Calculated properties

CdI2-type HfSe2, atomically thin sheet, thickness 1 layer by DFT-HSE06 => ionization energy 6.0 eV
(010) AlAs2Ga2Sb surface in Cm, 6.3 Å thick by DFT-PBE => ionization energy 5.0 eV
Sc2InGaO6 (scandium indium gallium oxide) in P-3m1, (10-10) surface plane, 5.8 Å thick by DFT-HSE06 => ionization energy 6.9 eV
GaN (gallium nitride), slab model of the (110) surface, roughly 11 Å in thickness, outermost Ga sites occupied by In by MS2 => ionization energy 4.8 eV
(110) zincblende GaP surface, 5.8 Å thick by HSE06@PBE => ionization energy 5.9 eV [observed: ionisation energy 6.01 eV ((110) face)]
(110) xenotime O4PY surface in I41/amd, 4.9 Å thick by DFT-PBEsol => ionization energy 7.4 eV
CO2, slab model of the (0001) surface, ~8 Å thick by HSE06@PBE => ionization energy 10.6 eV
rock-salt AgCl in Fm-3m, (001) surface, 13.6 Å film by DFT-PBEsol => ionization energy 5.3 eV [observed: AgCl (Fm-3m): ionisation energy 6 eV (photoemission threshold)]
GeSiO4 in Cmmm, (100) surface, 15.3 Å film by HSE06@PBE => ionization energy 9.4 eV
Hg2SSe in P3m1, (11-20) surface, 4.3 Å film by DFT-PBE => ionization energy 5.5 eV
Ga3PAsSb in P3m1, (11-20) surface, 8.1 Å film by DFT-PBEsol => ionization energy 4.9 eV
LiGaSe2 (lithium gallium selenide), slab model of the (11-20) surface, slab thickness of about 8 Å, surface indexed in the ordered cell by DFT-PBE => ionization energy 5.8 eV
(001) rocksalt PbSe surface, 12.4 Å thick by DFT-r2SCAN => ionization energy 4.7 eV
Mg2SSe in R3m, (11-20) surface, 6.1 Å film by DFT (LDA) => ionization energy 6.2 eV
(11-20) AlB2Ga2P5 surface in R3m, 7.2 Å thick by PBE+D3(BJ) => ionization energy 5.3 eV
BP, atomically thin sheet by DFT-HSE06 => ionization energy 5.4 eV
(11-20) ordered In0.2Al0.8Sb surface in R3m, 6.6 Å thick by DFT (LDA) => ionization energy 5.0 eV
(11-20) Ge3SiSn2 surface in P3m1, 8.4-Å-thick slab passivated with hydrogen by DFT (LDA) => ionization energy 4.4 eV
NiSnBr6 in R3, sheet, 1 layer by DFT-PBEsol => ionization energy 6.4 eV
(110) GeO2 surface in C2221, 13.2 Å thick by DFT-PBE => ionization energy 6.8 eV
(11-20) AsIn5PSb3 surface in R3m, 4.5 Å thick by DFT-PBEsol => ionization energy 5.0 eV
BN in P-6m2, atomically thin sheet, thickness of 2 layers by PBE0@PBE (remark: doubtful) => ionization energy 7.0 eV
(100) γ-N5P3 surface, 3.9 Å thick by WC => ionization energy 4.8 eV
(110) anatase-type O2Zr surface, 7.1 Å thick by HSE06@PBE => ionization energy 7.1 eV
Cs2PdC2 (cesium palladium carbide) in P-3m1, (11-20) surface plane, 5.8 Å thick by DFT-PBE => ionization energy 1.5 eV
ordered W0.5Mo0.5O3 in Pm, atomically thin sheet, thickness 1 layer by DFT (LDA) (remark: doubtful) => ionization energy 8.5 eV
SrCaTe2 in P4/mmm, (110) surface, 16.2 Å film by PBEsol+D3(BJ) => ionization energy 4.3 eV
cubic SrF2 in Fm-3m, (311) surface, 8.8 Å film by DFT-PBE => ionization energy 6.5 eV [observed: SrF2 (Fm-3m): ionisation energy 10.96 eV (printed as work function, Fermi energy plus half the gap)]
2H-SnS2 in P-3m1, sheet, 1 layer by DFT (LDA) => ionization energy 6.8 eV [observed: SnS2 (P-3m1): ionisation energy 6.44 eV (single crystal, 300 K, slight surface contamination, possible band bending, XPS)]
CsCNO in Pnma, (010) surface, 9.6 Å film by PBE+D4 => ionization energy 5.5 eV
W2Se3Te in C2/m, sheet, 2 layers by DFT-PBE => ionization energy 4.4 eV
(10-10) B4 OZn surface, 8.5 Å thick by PBE+D4 => ionization energy 5.9 eV [observed: ionisation energy 7.82 eV ((10-10) face)]